Calculated properties

Crystal; Space group; Case; experiment; Method; Remark; Atomic volume [Å3/atom]
Mg3STe2; Imm2; -; -; PET-MAD-S 1.6 (machine-learned potential); -; 29.5
CuAl2-type In2Cu; -; -; -; r²SCAN; -; 19.5
ordered In0.75Ga0.25P; Pm; -; -; r²SCAN; -; 24.3
Hf2Ge; I4/mcm; (001) in-plane biaxial strain of -2%; -; PET-OMat-S (machine-learned potential); -; 18.9
scandium monosulfide (ScS); P63/mmc; -; ScS (Fm-3m): volume = 17.23 Å³/atom (diffraction); LDA; -; 16.9
Sn4PbGeSi2; Cm; -; -; GGA-PBEsol; -; 29.6
PbCdSn2TeSe3; Pmmm; -; -; r²SCAN; -; 27.9
ordered Mg0.5Zn0.5InF3; Fm-3m; -; -; r²SCAN; -; 13.7
Cu2GaBTeSe3; P1; -; -; PET-MAD-S 1.6 (machine-learned potential); -; 20.6
Rh2O3(II)-type indium oxide; -; -; In2O3 (R-3c): volume = 12.61 Å³/atom (diffraction); PET-OMat-S (machine-learned potential); -; 12.9
In2B3P4As; R3m; -; -; PET-OMat-S (machine-learned potential); -; 16.7
MgCdSeTe; R3m; -; -; WC; -; 30.1
cobalt disilicide (CoSi2); P4/mmm; -; CoSi2 (Fm-3m): volume = 12.87 Å³/atom (diffraction); r²SCAN; -; 12.4
CN; Pnnm; -0.5% uniaxial deformation along [010]; -; MACE-MPA-0+D3(BJ) (machine-learned potential); -; 6.2
r-boron nitride; R3m; +2% uniaxial deformation along [11-20]; unstrained BN (F-43m): volume = 5.91 Å³/atom (diffraction); rev-vdW-DF2; -; 9.0
Ni2BiPTe2; Pm; -; -; BEEF-vdW; -; 23.0
SrMgRh2N2; P4/mmm; -; -; SG4; -; 15.7
RbPCl6; C2/m; -; -; vdW-DF2; doubtful: it relaxed to a cell whose proportions differ from the given one's by over 8%; 28.8
ZrFeRhGa; F-43m; (001) in-plane biaxial strain of +1.5%; -; HSE06; -; 14.8
Co2MnNiB2; Fmm2; -; -; r2SCAN+rVV10; -; 8.9
ordered Ge0.8Sn0.2S0.2Se0.8; R3m; +2.25% uniaxial deformation along [1-100]; -; r2SCAN+rVV10; -; 23.4
SrAsH; P21/m; -; -; PBEsol+D3; -; 21.0
YNb2Ru3; P4/mmm; -; -; r²SCAN; -; 17.3
HfTi2Re; Immm; -; -; r²SCAN; -; 17.6